{"compound": "LuCoGa5", "space_group": "P4/mmm", "system": "-0.8% uniaxial strain along [110]", "method": "r2SCAN", "a-axis length [Å]": 4.136, "unit-cell parameter c [Å]": 6.684, "crystal density [g/cm³]": 8.463, "nearest-neighbor distance averaged over all atoms [Å]": 2.567, "minimum first-shell distance around Ga [Å]": 2.430, "largest Ga–ligand distance in the first coordination shell [Å]": 2.940, "expt.": "unstrained LuCoGa5 (HoCoGa5-type tetragonal, P4/mmm): a = 4.184, c = 6.718 Å (single crystal)"}
{"compound": "Cd4PbTe5", "space_group": "R-3m", "method": "r2SCAN", "a-axis length [Å]": 4.357, "unit-cell parameter c [Å]": 53.51, "crystal density [g/cm³]": 7.332, "nearest-neighbor distance averaged over all atoms [Å]": 3.060}
{"compound": "ordered Sr2Si0.5Ge0.5O4", "space_group": "Cmmm", "method": "r2SCAN", "a-axis length [Å]": 5.334, "length of lattice vector b [Å]": 12.33, "unit-cell parameter c [Å]": 5.334, "crystal density [g/cm³]": 5.485, "nearest-neighbor distance averaged over all atoms [Å]": 2.040}
{"compound": "SrZrN2", "space_group": "I-42d", "system": "at 3 GPa", "method": "HSE06", "a-axis length [Å]": 5.811, "unit-cell parameter c [Å]": 8.106, "crystal density [g/cm³]": 5.020, "nearest-neighbor distance averaged over all atoms [Å]": 2.187, "minimum first-shell distance around Sr [Å]": 2.559, "largest Sr–ligand distance in the first coordination shell [Å]": 2.559}
{"compound": "C14H24N2NiO15P4", "space_group": "C2/c", "system": "+2% biaxial strain in the (001) plane", "method": "r²SCAN+rVV10", "a-axis length [Å]": 18.98, "length of lattice vector b [Å]": 17.74, "unit-cell parameter c [Å]": 7.100, "crystal density [g/cm³]": 1.911, "nearest-neighbor distance averaged over all atoms [Å]": 1.170, "minimum first-shell distance around N [Å]": 1.333}
{"compound": "Ge6Si5C3", "space_group": "Cm", "method": "r2SCAN", "a-axis length [Å]": 25.69, "length of lattice vector b [Å]": 3.586, "unit-cell parameter c [Å]": 5.155, "crystal density [g/cm³]": 4.363, "nearest-neighbor distance averaged over all atoms [Å]": 2.070, "interaxial angle β in the conventional cell [degrees]": 101.2}
{"compound": "TaNb10", "space_group": "C2/m", "system": "at 15 GPa", "method": "r2SCAN", "a-axis length [Å]": 16.44, "length of lattice vector b [Å]": 3.218, "unit-cell parameter c [Å]": 7.188, "crystal density [g/cm³]": 10.04, "nearest-neighbor distance averaged over all atoms [Å]": 2.780, "minimum first-shell distance around Nb [Å]": 2.772}
{"compound": "ordered BaAu3Si0.5Ge0.5", "space_group": "P4mm", "system": "at 4 GPa", "method": "r2SCAN", "a-axis length [Å]": 6.349, "unit-cell parameter c [Å]": 5.461, "crystal density [g/cm³]": 11.75, "nearest-neighbor distance averaged over all atoms [Å]": 2.635, "minimum first-shell distance around Si [Å]": 2.418, "largest Si–ligand distance in the first coordination shell [Å]": 2.481}
{"compound": "HfIr5Al4", "space_group": "P4/mmm", "system": "+1.5% uniaxial strain along [001]", "method": "r2SCAN", "a-axis length [Å]": 2.961, "unit-cell parameter c [Å]": 16.24, "crystal density [g/cm³]": 14.54, "nearest-neighbor distance averaged over all atoms [Å]": 2.615, "minimum first-shell distance around Hf [Å]": 2.855, "largest Hf–ligand distance in the first coordination shell [Å]": 2.961}
{"compound": "LaAg2O4", "space_group": "I4_1/a", "system": "+0.75% biaxial strain in the (001) plane", "method": "r2SCAN", "a-axis length [Å]": 6.130, "unit-cell parameter c [Å]": 10.35, "crystal density [g/cm³]": 7.150, "nearest-neighbor distance averaged over all atoms [Å]": 2.132, "minimum first-shell distance around Ag [Å]": 2.064, "largest Ag–ligand distance in the first coordination shell [Å]": 2.079}
{"compound": "Be2SnPbPAs3", "space_group": "P1", "method": "HSE06", "a-axis length [Å]": 5.582, "length of lattice vector b [Å]": 5.583, "unit-cell parameter c [Å]": 6.861, "crystal density [g/cm³]": 5.683, "nearest-neighbor distance averaged over all atoms [Å]": 2.312}
{"compound": "GeS (germanium(II) sulfide)", "space_group": "P2_1/m", "method": "r²SCAN+rVV10", "a-axis length [Å]": 4.479, "length of lattice vector b [Å]": 3.634, "unit-cell parameter c [Å]": 5.636, "crystal density [g/cm³]": 4.055, "nearest-neighbor distance averaged over all atoms [Å]": 2.404, "interaxial angle β in the conventional cell [degrees]": 110.8, "expt.": "GeS (amorphous): density = 3.31 g/cm³ (red-brown form, specific gravity)"}
{"compound": "Nb3Cr5C4", "space_group": "P4mm", "system": "no spin", "method": "PBEsol", "a-axis length [Å]": 3.054, "unit-cell parameter c [Å]": 14.06, "crystal density [g/cm³]": 7.430, "nearest-neighbor distance averaged over all atoms [Å]": 1.986}
{"compound": "ZrBi", "space_group": "P2_13", "method": "PBEsol", "a-axis length [Å]": 5.751, "crystal density [g/cm³]": 10.48, "nearest-neighbor distance averaged over all atoms [Å]": 2.977}
{"compound": "CaTiIrAl", "space_group": "P4/nmm", "system": "-0.5% biaxial strain in the (110) plane", "method": "r2SCAN", "a-axis length [Å]": 4.626, "unit-cell parameter c [Å]": 6.441, "crystal density [g/cm³]": 7.402, "nearest-neighbor distance averaged over all atoms [Å]": 2.746, "minimum first-shell distance around Ti [Å]": 2.716, "largest Ti–ligand distance in the first coordination shell [Å]": 2.862}
{"compound": "HfTi2SiC4", "space_group": "P3m1", "method": "r2SCAN", "a-axis length [Å]": 3.370, "unit-cell parameter c [Å]": 10.60, "crystal density [g/cm³]": 5.580, "nearest-neighbor distance averaged over all atoms [Å]": 1.987}
{"compound": "CaCrCoC2", "space_group": "I-4m2", "system": "spins up-up-down", "method": "PBEsol", "a-axis length [Å]": 3.487, "unit-cell parameter c [Å]": 9.830, "crystal density [g/cm³]": 4.862, "nearest-neighbor distance averaged over all atoms [Å]": 2.130}
{"compound": "Mn2N", "space_group": "P63/mmc", "method": "r2SCAN", "a-axis length [Å]": 2.606, "unit-cell parameter c [Å]": 8.760, "crystal density [g/cm³]": 7.985, "nearest-neighbor distance averaged over all atoms [Å]": 1.946, "expt.": "a = 2.83 Å (ζ, hP3); Mn2N (phase not stated): density = 6.51 g/cm³ (X-ray)"}
{"compound": "Ti4Si2CN", "space_group": "P-3m1", "method": "r2SCAN", "a-axis length [Å]": 3.010, "unit-cell parameter c [Å]": 12.79, "crystal density [g/cm³]": 4.527, "nearest-neighbor distance averaged over all atoms [Å]": 2.239}
{"compound": "ordered SrTa0.5Nb0.5NO2", "space_group": "P4cc", "system": "at 5 GPa", "method": "HSE06", "a-axis length [Å]": 5.530, "unit-cell parameter c [Å]": 8.375, "crystal density [g/cm³]": 7.018, "nearest-neighbor distance averaged over all atoms [Å]": 2.044, "minimum first-shell distance around N [Å]": 1.815, "largest N–ligand distance in the first coordination shell [Å]": 1.872}
{"compound": "BaPtCdGa2", "space_group": "I-4m2", "system": "-2.25% uniaxial strain along [110]", "method": "r2SCAN", "a-axis length [Å]": 4.567, "crystal density [g/cm³]": 8.438, "nearest-neighbor distance averaged over all atoms [Å]": 2.811, "minimum first-shell distance around Ba [Å]": 3.487, "largest Ba–ligand distance in the first coordination shell [Å]": 3.580, "average strain perpendicular to the loading direction [%]": 0.960}
{"compound": "InGaAl2P2SbAs", "space_group": "Cm", "system": "-2% biaxial strain in the (010) plane", "method": "r2SCAN", "a-axis length [Å]": 14.91, "length of lattice vector b [Å]": 4.124, "unit-cell parameter c [Å]": 6.944, "crystal density [g/cm³]": 4.361, "nearest-neighbor distance averaged over all atoms [Å]": 2.445, "minimum first-shell distance around Ga [Å]": 2.442}
{"compound": "C2N2Te", "space_group": "Cmce", "method": "HSE06+D3", "a-axis length [Å]": 9.098, "length of lattice vector b [Å]": 7.222, "unit-cell parameter c [Å]": 13.89, "crystal density [g/cm³]": 2.614, "nearest-neighbor distance averaged over all atoms [Å]": 1.342}
{"compound": "ordered ZrS1.25Se0.5Te0.25", "space_group": "P3m1", "system": "at 4 GPa", "method": "r²SCAN+D3(BJ)", "a-axis length [Å]": 3.579, "unit-cell parameter c [Å]": 23.96, "crystal density [g/cm³]": 5.064, "nearest-neighbor distance averaged over all atoms [Å]": 2.613, "minimum first-shell distance around Se [Å]": 2.665, "largest Se–ligand distance in the first coordination shell [Å]": 2.666}
{"compound": "Hf4NbC4", "space_group": "I4/m", "method": "r2SCAN", "a-axis length [Å]": 7.256, "unit-cell parameter c [Å]": 4.616, "crystal density [g/cm³]": 11.68, "nearest-neighbor distance averaged over all atoms [Å]": 2.201, "minimum first-shell distance around Hf [Å]": 2.195, "largest Hf–ligand distance in the first coordination shell [Å]": 2.374}
{"compound": "ZrGe (zirconium monogermanide)", "space_group": "Pnma", "system": "-1.5% biaxial strain in the (001) plane", "method": "r2SCAN", "a-axis length [Å]": 6.994, "length of lattice vector b [Å]": 3.855, "unit-cell parameter c [Å]": 5.456, "crystal density [g/cm³]": 7.398, "nearest-neighbor distance averaged over all atoms [Å]": 2.678, "minimum first-shell distance around Ge [Å]": 2.619}
{"compound": "GaSF", "space_group": "P3m1", "method": "HSE06+D3", "a-axis length [Å]": 3.643, "unit-cell parameter c [Å]": 5.100, "crystal density [g/cm³]": 3.422, "nearest-neighbor distance averaged over all atoms [Å]": 1.937}
{"compound": "Y2Zr2O7 (yttrium zirconate)", "space_group": "C2/m", "method": "HSE06", "a-axis length [Å]": 6.892, "length of lattice vector b [Å]": 9.496, "unit-cell parameter c [Å]": 5.563, "crystal density [g/cm³]": 4.376, "nearest-neighbor distance averaged over all atoms [Å]": 2.021, "interaxial angle β in the conventional cell [degrees]": 100.1}
{"compound": "RbAg3S2", "space_group": "C2/m", "method": "r2SCAN", "a-axis length [Å]": 16.06, "length of lattice vector b [Å]": 4.298, "unit-cell parameter c [Å]": 8.863, "crystal density [g/cm³]": 5.640, "nearest-neighbor distance averaged over all atoms [Å]": 2.654, "interaxial angle β in the conventional cell [degrees]": 114.4, "expt.": "a = 16.13, b = 4.306, c = 8.77 Å (Guinier powder X-ray diffraction, on the paper's own axes)"}
{"compound": "S8O", "space_group": "Pca21", "system": "at 2 GPa", "method": "r²SCAN+D3(BJ)", "a-axis length [Å]": 12.66, "length of lattice vector b [Å]": 7.752, "unit-cell parameter c [Å]": 7.556, "crystal density [g/cm³]": 2.441, "nearest-neighbor distance averaged over all atoms [Å]": 1.889, "minimum first-shell distance around S [Å]": 1.481, "expt.": "S8O (Pca21): a = 13.197, b = 7.973, c = 8.096 Å (diffraction, on the paper's own axes); S8O (Pca21) at ambient pressure: density = 2.13 g/cm³"}
{"compound": "Ca2MgRhO6", "space_group": "R-3", "method": "r2SCAN", "remark": "not the ground state", "a-axis length [Å]": 5.504, "unit-cell parameter c [Å]": 13.09, "crystal density [g/cm³]": 4.401, "nearest-neighbor distance averaged over all atoms [Å]": 2.011, "minimum first-shell distance around Ca [Å]": 2.330, "largest Ca–ligand distance in the first coordination shell [Å]": 2.330}
{"compound": "K2CdSiTe4", "space_group": "Fmm2", "system": "+0.75% biaxial strain in the (010) plane", "method": "HSE06", "a-axis length [Å]": 12.32, "length of lattice vector b [Å]": 12.28, "unit-cell parameter c [Å]": 21.68, "crystal density [g/cm³]": 4.430, "nearest-neighbor distance averaged over all atoms [Å]": 2.861, "minimum first-shell distance around K [Å]": 3.561}